DFT results

BaTiV$_2$O$_8$ (P-3m1) | WC | theoretical lowest direct band-gap energy E$_{dir}$ 2.252 eV
In$_3$GaAl$_4$SbAs$_7$ (Pm), biaxially strained by +2.4% in the (100) plane | HSE06 | theoretical lowest direct band-gap energy E$_{dir}$ 0.733 eV | strain-induced change in total energy 10.16 meV atom⁻¹ | average of the two in-plane principal stresses (tension taken as positive) 2.601 GPa
Sn$_6$H$_{16}$O$_4$P$_2$ (P-1), biaxially strained by -0.75% in the (100) plane | optB88-vdW | theoretical lowest direct band-gap energy E$_{dir}$ 2.800 eV
C$_6$H$_{12}$N$_2$PdS$_4$ (P-1), external pressure of 4.5 GPa | r2SCAN+D3(BJ) | theoretical lowest direct band-gap energy E$_{dir}$ 2.404 eV
BaZnS$_2$O$_8$ (P-3) | RS-DDH | theoretical lowest direct band-gap energy E$_{dir}$ 9.298 eV
PbTi$_2$SnO$_6$ (Fm-3m), external pressure of 8 GPa | LDA | theoretical lowest direct band-gap energy E$_{dir}$ 1.163 eV
ZnCd$_2$Sn$_3$O$_6$ (P4mm), external pressure of 2 GPa | SCAN (remark: doubtful: the gap is so narrow that the bands may be crossed or inverted) | theoretical lowest direct band-gap energy E$_{dir}$ 0.753 eV
HfSiO$_4$ (I4$_1$/amd), ε_[110] = +0.75%, uniaxial | PBEsol | theoretical lowest direct band-gap energy E$_{dir}$ 5.727 eV
fergusonite YNbO$_4$ | HSE06 | theoretical lowest direct band-gap energy E$_{dir}$ 5.443 eV | direction-averaged hole mass m$_h$ (harmonic mean) 1.676 mₑ; vs experiment: band gap = 4.1 eV (powder, absorption edge and luminescence excitation)
Ga2B3N5 (Cm), +1.5% biaxial strain in the (010) plane | PBEsol | theoretical lowest direct band-gap energy E$_{dir}$ 3.331 eV
Ba$_3$GeTe$_4$ (P4/mmm) | rSCAN | theoretical lowest direct band-gap energy E$_{dir}$ 1.347 eV
C$_{30}$H$_{20}$OTe (P-1) | rVV10 | theoretical lowest direct band-gap energy E$_{dir}$ 1.393 eV
GaSeS (P-1) | HSE06+D3 (remark: doubtful) | theoretical lowest direct band-gap energy E$_{dir}$ 1.986 eV | Hill shear modulus 12.82 GPa | VRH Young's modulus 31.02 GPa | Poisson's ratio ν$_H$ in the Hill approximation 0.209
LaScO3 (Imma), on the lattice of LaYO3 | WC | theoretical lowest direct band-gap energy E$_{dir}$ 3.474 eV; vs experiment: unstrained LaScO3 (Pnma): band gap = 6.0 eV (onset of optical conductivity)
NaNbSe$_2$ (P-6m2), at the lattice parameters of NaNbS$_2$ | HSE06 | theoretical lowest direct band-gap energy E$_{dir}$ 1.890 eV
CdMg$_3$O$_4$ (Pmm2) | HLE17 | theoretical lowest direct band-gap energy E$_{dir}$ 2.920 eV